VSe (P63/mmc): calculated and measured properties

### Volume
| source | value | notes |
|---|---|---|
| HSE06+D3 | 17.55 Å³/atom | calculated |
| DFT-HSE06 | 18.71 Å³/atom | calculated |
| DFT-r2SCAN | 18.42 Å³/atom | calculated |
| DFT-PBEsol | 16.62 Å³/atom | calculated |
| r2SCAN+rVV10 | 18.14 Å³/atom | calculated |
| SevenNet-l3i5 (machine-learned potential) | 17.75 Å³/atom | calculated |
| PET-OMat-S (machine-learned potential) | 17.94 Å³/atom | calculated |
| experiment | 16.59 Å³/atom | diffraction |

### Curie-Weiss temperature
| source | value | notes |
|---|---|---|
| r2SCAN linear response | -544 K | calculated |
| DFT-r2SCAN | -544 K | calculated |
| experiment | -2570 K | NiAs type (B8_1), Curie-Weiss fit above 163 K, susceptibility |

### Lattice constant c
| source | value | notes |
|---|---|---|
| DFT-PBEsol | 5.761 Å | calculated |
| experiment | 5.95 Å | NiAs type, 298 K |

### Lattice constant a
| source | value | notes |
|---|---|---|
| DFT-PBEsol | 3.651 Å | calculated |
| experiment | 3.66 Å | NiAs type |
| experiment | 3.58 Å | NiAs type |
| experiment | 3.59 Å | NiAs type (B8) |